First-principles data

| formula | space group | system | method | remark | result | observed |
|---|---|---|---|---|---|---|
| FeNi2 | I4/mmm | - | r²SCAN | without LO-TO splitting | top zone-centre optical mode 289 cm⁻¹ | - |
| aluminum(III) oxide | R3m, rhombohedral | +1.2% uniaxial strain parallel to [0001] | PET-MAD-S 1.6+D3(BJ) (machine-learned potential) | - | softest optical mode frequency at q = 0 (negative if unstable) 228.7 cm⁻¹ | - |
| Ni₃Co₃FeMn | R-3m, rhombohedral | - | MEAM (force field) | - | C44 76.53 GPa | - |
| Ruddlesden-Popper distrontium titanate | I4/mmm, tetragonal | at a pressure of 2 GPa | CHGNet 0.3.0 (machine-learned potential) | - | average volume per atom 13.7 A^3/atom | Sr2TiO4 (I4/mmm) at ambient pressure: volume = 13.58 Å³/atom (diffraction) |
| AgNa₅F₆ | P2/m, monoclinic | - | LDA | doubtful: it includes the strain energy of another functional's geometry | E_form -2.54 eV/atom | - |
| cubic BaCl2 | Fm-3m | +1.5% uniaxial strain along [001] | GLLB-SC | doubtful | electron effective mass 0.90 m_e | - |
| AgAlTe2 | I-42d | +1.6% biaxial strain in the (001) plane | HSE06@PBE | - | calculated minimum direct band gap 1.798 eV | unstrained AgAlTe2 (chalcopyrite, I-42d): band gap = 2.27 eV (300 K) |
| Zr₂Hf₂N₃ | R3m, rhombohedral | -0.75% biaxial strain parallel to (10-10) | AM05 | - | mean density of states in a window of roughly ±0.2 eV centred on EF 0.576 states/eV per atom | - |
| ordered K₀.₅Li₀.₅Ta₀.₅Nb₀.₅O₃ | R3, rhombohedral | - | SevenNet-l3i5 (machine-learned potential) | - | E_form -2.52 eV/atom | - |
| Ba4Ta2O9 | P63/m | +1.2% biaxial strain in the (0001) plane | PBEsol | - | E_strain 2.344 meV atom⁻¹; avg. in-plane stress (+ = tension) 1.765 GPa | - |
| ordered WGe₀.₂₅Si₁.₇₅ | Amm2, orthorhombic | at a pressure of 8 GPa | r²SCAN | - | average volume per atom 13.2 A^3/atom | - |
| NiCo₂Ti₃Si₃ | Amm2, orthorhombic | +2.25% biaxial strain parallel to (001) | optB88-vdW | - | mean density of states in a window of roughly ±0.2 eV centred on EF 0.795 states/eV per atom | - |
| B₂AlN₃ | I-4m2, tetragonal | - | PBE | - | mass density 3.393 g/cm^3; average nearest-neighbour interatomic distance 1.655 angstrom; lattice constant a 2.722 angstrom; c-axis lattice parameter 11.97 angstrom; mean distance between the boron site and the 4 closest atoms 1.621 angstrom | - |
| NiCo₂PtSi₄ | Pm, monoclinic | - | PET-OMat-S (machine-learned potential) | without LO-TO splitting | top zone-centre optical mode 438 cm⁻¹ | - |
| TlIn₃SbBi₃ | Amm2, orthorhombic | -1.5% biaxial strain parallel to (001) | PBE | doubtful | mean density of states in a window of roughly ±0.2 eV centred on EF 0.301 states/eV per atom | - |
| Sn4Hf3GeN8 | Pm | -0.5% biaxial strain in the (100) plane | LDA | - | lattice constant a 5.362 angstrom; cell parameter along the b axis 5.809 angstrom; c-axis lattice parameter 7.904 angstrom; mass density 8.060 g/cm^3; average nearest-neighbour interatomic distance 2.014 angstrom; shortest Sn nearest-neighbour distance 2.175 angstrom | - |
| gamma''-iron mononitride | - | at a pressure of 12 GPa | LDA | doubtful | average volume per atom 8.6 A^3/atom | FeN (F-43m) at ambient pressure: volume = 9.99 Å³/atom (diffraction) |
| GaIn₂ScO₆ | R3, rhombohedral | - | SevenNet-l3i5 (machine-learned potential) | - | C44 62.01 GPa; ν (Hill average) 0.325; longitudinal sound speed in the polycrystalline material 6.464 km/s; shear sound speed (polycrystalline) 3.293 km/s; Debye temperature derived from elastic moduli 478.4 K | - |
| ordered Ga₀.₇₅Al₀.₂₅N | P3m1, trigonal | - | r²SCAN | - | average volume per atom 11.2 A^3/atom | - |
| zinc-blende tantalum(IV) carbide | - | - | PBEsol | - | K0 238 GPa | TaC (Fm-3m): bulk modulus = 344 GPa (room-temperature experiment of Brown et al. 1966) |
| CrSO₄ | Pnma, orthorhombic | - | PBE+U | - | maximum site-projected spin moment 3.780 μ_B | - |
| InI | Cmcm | - | LDA | - | K0 25 GPa | - |
| copper aluminum dioxide | P4/mmm, tetragonal | - | r²SCAN+D3(BJ) | - | calculated band gap Eg 0.00 eV | - |
| Sn₂MoS₆ | C2/m, monoclinic | -3.6% biaxial strain parallel to (001) | rSCAN | - | net magnetization 0.15 μB per atom | - |
| GaCu₂ScO₄ | P-3m1, trigonal | - | r²SCAN | - | E_form -2.02 eV/atom | - |
| MgB₂Cl₈ | P-3m1, trigonal | - | PET-OMat-S+D3(BJ) (machine-learned potential) | without LO-TO splitting | top zone-centre optical mode 756 cm⁻¹ | - |
| ordered SnS₀.₂₅Se₀.₇₅ | Pm, monoclinic | - | HSE06 | doubtful: the step to a band edge, which was taken from another method's bands, may not hold here | calculated band gap Eg 0.00 eV | SnS0.25Se0.75 (alloy, Pnma): band gap = 0.99 eV (77 K) |
| TaNb2Ru3 | P4/mmm | - | PBE | - | mean density of states in a window of roughly ±0.2 eV centred on EF 1.028 states/eV per atom | - |
| Au7Cu3 | C2 | +3% biaxial strain in the (100) plane, other dimensions held | PBE | - | average nearest-neighbour interatomic distance 2.796 angstrom; shortest Cu nearest-neighbour distance 2.758 angstrom; longest Cu–neighbour distance in the first coordination sphere 3.052 angstrom | - |
| Zr₂PbBaO₆ | Amm2, orthorhombic | - | MACE-MPA-0+D3(BJ) (machine-learned potential) | - | average volume per atom 15.0 A^3/atom | - |
| GeSi₂N₄ | P2₁/m, monoclinic | - | PBE | - | average volume per atom 11.3 A^3/atom | - |
| ordered RbTa₀.₅Nb₀.₅O₃ | P4/mmm, tetragonal | - | r²SCAN | - | average volume per atom 13.3 A^3/atom | - |